formula; symmetry; system; expt.; method; remark; result
MnBaAs; #19; -; -; DFT (PBE); -; E_f -0.48 eV atom⁻¹
Ni5PtCoFe; #123; [110] axis strained uniaxially by +1.2%; -; EAM (force field); -; "E(ε) − E(0) 0.778 meV atom⁻¹; σ (uniaxial, tension positive) 1.783 GPa"
KLaTi2O6; Pmm2; -; -; DFT (r2SCAN); -; volume 11.9 Å³ per atom
TaOS; #31; -; -; DFT (r2SCAN); doubtful: it includes the strain energy of another functional's geometry; E_f -1.79 eV atom⁻¹
AlGaIn2O6; #8; -; -; SevenNet-l3i5+D3(BJ) (machine-learned potential); without LO-TO splitting; ω_max(Γ) 758 cm^-1
InAl2As2Sb; Imm2; -; -; MACE-MPA-0 (machine-learned potential); -; volume 27.2 Å³ per atom
PdPtTi2Si4; #6; biaxially strained by -3.6% in the (100) plane; -; DFT (PBE); -; theoretical bandgap energy 0.00 eV
SnCu2GeO6; #146; -; -; mBJ; -; theoretical bandgap energy 0.00 eV
Ga3Ni2; #164; -; -; revPBE; -; theoretical bandgap energy 0.00 eV
GaInS2; #186; -; -; SevenNet-l3i5+D3(BJ) (machine-learned potential); -; "Hill-averaged shear modulus GH 13.65 GPa; Young's modulus (Voigt–Reuss–Hill average) 36.53 GPa; elastic tensor component C11 79.63 GPa; elastic tensor component C12 38.30 GPa; elastic tensor component C13 17.16 GPa; elastic tensor component C33 51.36 GPa"
InCl3; -; two-dimensional (2D) nanosheet; -; PW91; -; ionization potential 8.25 eV
Cd4Sn2Se3Te3; #8; -; -; DFT (PBE); -; electronic DOS in a window of about ±0.4 eV centered on the Fermi energy 0.139 states/eV per atom
AlScInN3; #156; -; -; BLYP; -; theoretical bandgap energy 1.30 eV
GaAlIn4Se3S3; #8; under 1.5 GPa; -; DFT (LDA); -; theoretical bandgap energy 0.65 eV
CaC2-type BaO2; -; [100] axis strained uniaxially by +2%; unstrained BaO2 (I4/mmm): volume 16.52 Å³/atom (diffraction); WC; -; volume 16.4 Å³ per atom
Cu2Ag2Co; #160; -; -; EAM (force field); -; "Hill-averaged shear modulus GH 36.85 GPa; Young's modulus (Voigt–Reuss–Hill average) 100.8 GPa; elastic tensor component C11 189.2 GPa; elastic tensor component C12 99.09 GPa; elastic tensor component C13 89.00 GPa; elastic tensor component C33 206.4 GPa"